{"compound": "ordered Cd0.5Zn0.5Sn0.5Ge0.5O2", "space_group": "Pm", "method": "DFT (r2SCAN)", "lowest optical phonon at the zone centre (negative if imaginary) [cm⁻¹]": 55.58, "mean electronic relative permittivity": 7.576, "long-wavelength refractive index (mean over directions)": 2.752}
{"compound": "ordered In0.2Ga0.8P0.4As0.6", "space_group": "R3m", "system": "+2.4% biaxial strain in the (0001) plane", "method": "GFN1-xTB (tight binding)", "lowest optical phonon at the zone centre (negative if imaginary) [cm⁻¹]": 33.68}
{"compound": "ordered Mg0.4Zn0.6Se", "space_group": "I4/mmm", "method": "MACE-MPA-0 (machine-learned potential)", "shear modulus (Hill average) [GPa]": 37.96, "Young's modulus (Hill average) [GPa]": 95.81, "elastic constant C11 [GPa]": 120.5, "elastic constant C12 [GPa]": 39.37, "elastic constant C13 [GPa]": 42.51, "elastic constant C33 [GPa]": 113.7}
{"compound": "β-cristobalite-type GeO2", "space_group": "I-42d", "system": "+3% biaxial strain in the (001) plane", "method": "DFT (r2SCAN)", "volume [Å³ per atom]": 16.6, "expt.": "unstrained GeO2 (P42/mnm): volume = 9.21 Å³/atom (diffraction)"}
{"compound": "LuWO4", "space_group": "P2/c", "system": "+2.4% biaxial strain in the (010) plane", "method": "BEEF-vdW", "density of states within about 0.4 eV of the Fermi level [states/eV per atom]": 0.512, "energy relative to the unstrained cell [meV/atom]": 10.58, "mean in-plane stress, positive in tension [GPa]": 5.887}
{"compound": "SnSe2", "space_group": "I-42d", "method": "DFT-LDA", "remark": "doubtful: it relaxed to a cell whose proportions differ from the given one's by over 8%", "volume [Å³ per atom]": 28.1, "expt.": "SnSe2 (P-3m1): volume = 25.74 Å³/atom (diffraction)"}
{"compound": "zincblende BeTe", "system": "+0.75% uniaxial strain along [001]", "method": "DFT-LDA", "calculated smallest direct gap [eV]": 3.540, "expt.": "unstrained BeTe (F-43m): smallest direct gap = 4.1 eV (298 K)"}
{"compound": "GaBP2", "space_group": "P3m1", "method": "hybrid DFT (HSE06)", "calculated smallest direct gap [eV]": 1.208}
{"compound": "MgLuScIn", "space_group": "F-43m", "method": "DFT (PBEsol)", "elastic constant C44 [GPa]": 66.24, "Drude plasma energy (mean over directions) [eV]": 3.048, "resistivity times mean free path, ρλ (mean over directions) [10⁻¹⁶ Ω m²]": 18.68, "Poisson's ratio (Hill average)": 0.286}
{"compound": "Cd2Hg3Te5", "space_group": "R3m", "system": "-2% biaxial strain in the (0001) plane", "method": "SevenNet-l3i5 (machine-learned potential)", "lowest optical phonon at the zone centre (negative if imaginary) [cm⁻¹]": 16.47}
{"compound": "Sc2Ni3Rh3B4", "space_group": "Cmmm", "method": "DFT (PBEsol)", "volume [Å³ per atom]": 11.4}
{"compound": "V6Mn4CoPd", "space_group": "I4/mmm", "method": "DFT (r2SCAN)", "remark": "doubtful: the reference from which the result counts may be unsound", "energy of mixing from V3Mn2Co and V3Mn2Pd in the P4/mmm structure [meV/atom]": -24.73}
{"compound": "Co2B", "space_group": "I4/mcm", "system": "-0.8% biaxial strain in the (001) plane", "method": "DFT (PBEsol)", "net magnetic moment [μB per atom]": 0.61, "expt.": "unstrained Co2B (Al2Cu type, I4/mcm): saturation moment per atom = 0.507 μB (bulk magnetic measurements)"}
{"compound": "B3N2P", "space_group": "Imm2", "method": "PET-MAD-S 1.6 (machine-learned potential)", "formation energy [eV per atom]": -0.59}
{"compound": "CuAg2Pd", "space_group": "I4/mmm", "method": "DFT-LDA", "volume [Å³ per atom]": 14.3}
{"compound": "ScIn4N5", "space_group": "I-4m2", "method": "DFT (PBEsol)", "remark": "without LO-TO splitting", "highest zone-center phonon frequency [cm⁻¹]": 610}